Task: estimate the LDA result for B20 cobalt monosilicide in P2$_1$3, #198.
Answer: shear modulus (Hill average) 135.3 GPa, Young's modulus (Hill average) 344.5 GPa, elastic constant C11 428.4 GPa, elastic constant C12 165.7 GPa, elastic constant C44 138.0 GPa and Poisson's ratio (Hill average) 0.273
Experiment gives it a C11 of 354.3 GPa (single crystal, 6.5 K, sound velocities), a C12 of 133.2 GPa (single crystal, 6.5 K, sound velocities) and a C44 of 118.5 GPa (single crystal, 6.5 K, sound velocities).

Q: What does PBE give for MnVP2 in P-3m1?
A: The formation energy is -0.66 eV per atom.